Relaxed structures from a DFT study of Y on Hf's site in HfO2 (P42/nmc)

They can include metastable forms and reference structures, such as a clean host or a free molecule. Learned potentials proposed many of the starting structures, and made any amorphous part.

A periodic cell (Hf19O40Y, charge +1), relaxed in r2SCAN with forces of up to 0.30 eV/Å left:
60
Lattice="3.5764 7.1528 -5.2019 3.5764 7.1528 5.2019 7.1528 -3.5764 -5.2019" pbc="T T T"
O 9.818 2.319 -8.2
O 8.155 4.46 -7.624
Hf 6.256 4.5 -6.558
Hf 9.74 4.661 -6.366
O 9.621 2.78 -5.651
O 6.431 2.67 -5.641
O 13.733 9.851 -5.55
O 6.004 6.357 -5.46
O 9.832 6.431 -5.388
O 8.069 0.974 -4.992
O 4.616 4.269 -5.015
O 7.979 4.67 -5.025
O 7.929 8.108 -4.979
O 11.643 8.15 -5.01
Hf 8.038 2.829 -4.063
Hf 4.434 2.559 -3.869
Hf 4.502 5.929 -3.904
Hf 11.638 6.343 -3.929
Hf 8.071 6.41 -3.867
Hf 8.05 9.879 -3.929
Hf 11.625 9.852 -3.879
Hf 8.105 -0.639 -3.849
O 4.313 8.006 -3.79
O 6.288 2.581 -2.989
O 9.808 2.792 -3.012
O 9.825 10.111 -2.993
O 9.833 6.09 -2.861
O 6.29 -0.81 -2.787
O 2.664 2.669 -2.824
O 6.29 6.203 -2.848
O 6.306 9.876 -2.815
O 4.499 0.946 -2.36
O 8.125 0.904 -2.362
O 4.505 4.381 -2.364
O 7.986 4.392 -2.423
O 11.51 7.987 -2.411
O 8.254 8.062 -2.446
O 8.036 11.761 -2.36
O 4.331 7.914 -2.313
Hf 9.779 4.392 -1.465
Hf 6.317 0.987 -1.383
Hf 2.762 0.9 -1.344
Hf 2.617 4.494 -1.325
Hf 6.278 4.483 -1.348
Y 6.35 8.012 -1.276
Hf 6.31 11.6 -1.273
Hf 9.887 7.929 -1.219
O 2.372 2.577 -0.253
O 6.151 2.733 -0.329
O 10.053 6.115 -0.227
O 6.229 6.086 -0.13
O 6.238 9.905 -0.132
O 8.168 4.396 0.16
O 4.166 4.488 0.258
O 8.181 7.946 0.256
O 4.357 8.064 0.28
Hf 8.13 6.125 1.295
Hf 4.537 6.263 1.353
O 6.374 6.238 2.364
O 4.517 7.936 2.968

A periodic cell (Hf47O96Y, charge +1), relaxed in r2SCAN:
144
Lattice="0 -7.1528 10.4038 7.1528 -10.7293 0 7.1528 10.7293 0" pbc="T T T"
O 8.015 -6.072 0.248
O 4.351 0.911 0.232
O 4.634 -6.339 0.314
O 4.33 -2.608 0.308
O 8.037 -2.642 0.259
O 11.719 -2.634 0.298
O 8.046 0.898 0.282
O 11.732 0.867 0.28
O 4.311 4.389 0.314
O 8.069 4.433 0.287
O 8.071 7.817 0.252
Hf 8.039 -7.762 1.339
Hf 4.483 -4.467 1.264
Hf 11.616 -4.484 1.284
Hf 0.896 -1.217 1.338
Hf 8.059 -0.882 1.318
Hf 4.501 -0.847 1.321
Hf 8.06 2.663 1.326
Hf 11.633 2.65 1.343
O 7.938 -9.86 1.393
Hf 8.067 -4.347 1.351
Hf 11.603 -0.907 1.358
Hf 4.505 2.653 1.369
Hf 8.047 6.121 1.397
O 9.845 -7.996 2.349
O 2.694 -4.489 2.326
O 6.277 -4.51 2.305
O 9.833 -4.522 2.32
O 13.382 -1.077 2.314
O 2.72 -0.995 2.348
O 6.281 -1.001 2.309
O 9.822 -0.911 2.346
O 9.839 2.645 2.326
O 6.298 2.762 2.331
O 6.257 6.235 2.33
O 6.241 -8.013 2.387
O 4.628 0.891 2.78
O 7.92 -9.925 2.865
O 8.046 -6.28 2.885
O 4.443 -6.243 2.901
O 4.507 -2.763 2.904
O 0.907 -2.712 2.9
O 8.072 -2.72 2.893
O 11.573 -2.744 2.904
O 8.03 0.887 2.881
O 11.593 0.867 2.886
O 4.49 4.47 2.91
O 8.069 4.495 2.947
Hf 9.867 -6.269 3.909
Hf 6.237 -6.222 3.899
Hf 2.74 -2.664 3.888
Hf 6.277 -2.66 3.919
Hf 13.381 -2.656 3.916
Y 2.751 0.881 3.933
Hf 9.794 0.939 3.943
Hf 6.112 -9.772 4.009
Hf 2.707 -6.19 3.961
Hf 9.84 -2.672 3.958
Hf 6.287 0.918 3.958
Hf 6.252 4.495 3.952
O 6.097 -11.598 4.903
O 6.272 -4.453 4.921
O 9.796 -4.494 4.929
O 13.334 -4.451 4.936
O 6.314 -0.875 4.918
O 9.821 -0.861 4.934
O 6.263 2.692 4.941
O 9.808 2.729 4.927
O 6.151 -7.994 4.959
O 2.619 -4.398 4.963
O 9.828 -7.953 5.054
O 2.652 -1.019 5.066
O 7.935 -9.829 5.44
O 7.852 -13.384 5.522
O 4.437 -9.789 5.5
O 7.966 -6.259 5.49
O 4.414 -6.192 5.485
O 11.653 -6.248 5.495
O 4.547 -2.661 5.494
O 8.066 -2.665 5.504
O 11.543 -2.675 5.509
O 4.522 0.884 5.51
O 8.07 0.935 5.503
O 8.005 4.515 5.597
Hf 8.072 -11.611 6.52
Hf 4.488 -7.989 6.518
Hf 8.081 -8.042 6.493
Hf 11.596 -8.036 6.51
Hf 8.057 -4.468 6.474
Hf 11.628 -4.464 6.496
Hf 4.491 -4.425 6.517
Hf 4.453 -0.896 6.548
Hf 8.057 -0.868 6.515
Hf 11.627 -0.883 6.515
Hf 0.881 -4.403 6.561
Hf 8.038 2.709 6.563
O 6.259 -11.584 7.516
O 6.284 -8.046 7.526
O 2.698 -7.939 7.528
O 2.705 -4.487 7.546
O 6.28 -4.422 7.528
O 9.826 -4.426 7.52
O 6.266 -0.875 7.534
O 9.833 -0.854 7.541
O 6.228 2.743 7.538
O 9.832 -11.596 7.589
O 9.824 -8.075 7.579
O 13.378 -4.488 7.561
O 4.542 -6.243 8.047
O 8.052 -13.419 8.095
O 4.449 -9.77 8.097
O 8.056 -9.834 8.073
O 11.558 -6.258 8.068
O 8.062 -6.245 8.082
O 4.453 -2.677 8.105
O 11.642 -2.659 8.097
O 8.054 -2.64 8.105
O 4.487 0.914 8.107
O 8.051 0.943 8.094
O 0.881 -6.249 8.285
Hf 2.763 -6.265 9.045
Hf 6.258 -13.406 9.148
Hf 6.256 -9.8 9.059
Hf 9.845 -9.816 9.099
Hf 6.294 -6.252 9.098
Hf 9.814 -6.269 9.12
Hf 13.32 -6.279 9.068
Hf 6.266 -2.71 9.081
Hf 9.847 -2.716 9.074
Hf 6.269 0.865 9.133
Hf 2.686 -9.866 9.152
Hf 2.672 -2.687 9.165
O 9.91 -11.572 10.143
O 6.133 -11.55 10.094
O 2.412 -7.989 10.134
O 6.21 -8.016 10.128
O 2.37 -4.537 10.134
O 6.231 -4.481 10.139
O 9.892 -4.489 10.133
O 6.139 -0.966 10.122
O 9.991 -0.969 10.111
O 6.533 2.707 10.121
O 6.498 -15.266 10.154
O 9.855 -8.031 10.163

A periodic cell (Hf19O40Y, charge +1), relaxed in HSE06 with forces of up to 0.11 eV/Å left:
60
Lattice="3.5764 7.1528 -5.2019 3.5764 7.1528 5.2019 7.1528 -3.5764 -5.2019" pbc="T T T"
O 9.819 2.334 -8.18
O 8.159 4.456 -7.639
Hf 6.256 4.496 -6.562
Hf 9.746 4.654 -6.367
O 6.423 2.666 -5.622
O 9.634 2.778 -5.628
O 13.727 9.855 -5.535
O 6.009 6.357 -5.444
O 9.844 6.421 -5.375
O 8.073 0.97 -5.014
O 4.608 4.274 -5.034
O 7.978 4.665 -5.041
O 7.942 8.098 -4.997
O 11.652 8.148 -5.03
Hf 8.039 2.822 -4.056
Hf 4.433 2.562 -3.871
Hf 4.499 5.93 -3.903
Hf 11.636 6.338 -3.933
Hf 8.06 6.399 -3.863
Hf 11.627 9.849 -3.88
Hf 8.049 9.872 -3.928
Hf 8.105 -0.637 -3.849
O 4.313 8.009 -3.768
O 6.288 2.585 -2.973
O 9.809 2.795 -2.995
O 9.826 10.096 -2.976
O 6.291 -0.808 -2.774
O 2.664 2.672 -2.809
O 9.828 6.1 -2.847
O 6.282 6.211 -2.829
O 6.301 9.874 -2.798
O 8.235 8.066 -2.457
O 4.5 0.939 -2.379
O 8.126 0.921 -2.382
O 4.507 4.372 -2.38
O 7.979 4.407 -2.44
O 11.51 7.993 -2.431
O 8.034 11.756 -2.376
O 4.338 7.921 -2.337
Hf 9.767 4.394 -1.466
Hf 6.32 0.985 -1.381
Hf 2.77 0.897 -1.349
Hf 2.624 4.491 -1.326
Hf 6.273 4.485 -1.34
Y 6.342 8.014 -1.268
Hf 6.308 11.596 -1.274
Hf 9.878 7.933 -1.232
O 6.151 2.729 -0.313
O 2.389 2.572 -0.234
O 10.047 6.121 -0.214
O 6.235 6.096 -0.118
O 6.241 9.898 -0.119
O 8.158 4.398 0.141
O 4.181 4.486 0.24
O 8.177 7.949 0.24
O 4.368 8.062 0.265
Hf 8.127 6.13 1.289
Hf 4.537 6.263 1.351
O 6.372 6.237 2.379
O 4.515 7.944 2.958

A periodic cell (Hf19O40Y, charge +1), relaxed in DD-RSH-CAM with forces of up to 0.16 eV/Å left:
60
Lattice="3.5764 7.1528 -5.2019 3.5764 7.1528 5.2019 7.1528 -3.5764 -5.2019" pbc="T T T"
O 9.818 2.339 -8.179
O 8.155 4.461 -7.635
Hf 6.255 4.496 -6.563
Hf 9.744 4.648 -6.369
O 6.422 2.67 -5.622
O 9.634 2.775 -5.627
O 13.719 9.854 -5.536
O 6.013 6.353 -5.446
O 9.845 6.416 -5.384
O 8.072 0.97 -5.011
O 4.604 4.277 -5.028
O 7.985 4.661 -5.038
O 7.942 8.095 -4.992
O 11.65 8.147 -5.025
Hf 8.04 2.821 -4.057
Hf 4.433 2.564 -3.871
Hf 4.499 5.932 -3.902
Hf 11.635 6.336 -3.936
Hf 8.061 6.396 -3.862
Hf 11.628 9.848 -3.881
Hf 8.049 9.871 -3.929
Hf 8.105 -0.636 -3.848
O 4.317 8.011 -3.754
O 6.289 2.584 -2.976
O 9.809 2.799 -2.997
O 9.826 10.092 -2.979
O 9.83 6.099 -2.854
O 6.288 -0.804 -2.782
O 2.664 2.67 -2.813
O 6.283 6.206 -2.833
O 6.304 9.878 -2.803
O 8.234 8.06 -2.453
O 4.498 0.944 -2.375
O 8.126 0.915 -2.379
O 4.505 4.376 -2.38
O 7.98 4.408 -2.436
O 11.513 7.991 -2.425
O 8.035 11.755 -2.371
O 4.342 7.927 -2.341
Hf 9.767 4.396 -1.468
Hf 6.319 0.981 -1.383
Hf 2.77 0.898 -1.349
Hf 2.624 4.492 -1.327
Hf 6.272 4.485 -1.34
Y 6.344 8.014 -1.268
Hf 6.308 11.594 -1.274
Hf 9.88 7.938 -1.233
O 6.15 2.727 -0.32
O 2.392 2.574 -0.236
O 10.042 6.126 -0.22
O 6.237 6.097 -0.123
O 6.24 9.899 -0.124
O 8.158 4.398 0.147
O 4.184 4.485 0.243
O 8.177 7.953 0.243
O 4.367 8.061 0.271
Hf 8.124 6.131 1.288
Hf 4.535 6.263 1.351
O 6.369 6.239 2.375
O 4.515 7.942 2.965
